* Mg3RhCu2In3 in P-62m, (10-10) surface, 19.7 Å film: hybrid DFT (HSE06) calculated E_gap 0.00 eV
* monoclinic Al2GaN3 (100) surface in C2/m, no. 12, 6.2 Å film: r²SCAN+D3(BJ) calculated E_gap 2.15 eV [observed: Al2GaN3 (alloy, P63mc): band gap 4.87 eV (film, optical transmittance and reflectance)]
* SrYAuSe3 in P21/m, (010) surface, 6.1 Å film: hybrid DFT (HSE06) calculated E_gap 1.83 eV
* trigonal rubidium iron molybdate (RbFeMo2O8) in P-3, no. 147, (10-10) facet, 4.9 Å film: hybrid DFT (HSE06) (remark: not the ground state) calculated E_gap 3.36 eV
* monoclinic Al2Mg3SiO8 in Cm, no. 8: TPSS calculated E_gap 3.71 eV
* orthorhombic RuWNb2O8 (010) surface in Cmmm, no. 65, 3.4 Å film: hybrid DFT (HSE06) (remark: doubtful: a missing or small moment may come from starting with too little spin, or none) calculated E_gap 0.92 eV
* orthorhombic SnCa2Se4 (010) surface in Pbam, no. 55, 17.5 Å film: DFT (r2SCAN) calculated E_gap 0.75 eV
* ZnCd4S5 in I-4: hybrid DFT (HSE06) calculated E_gap 2.30 eV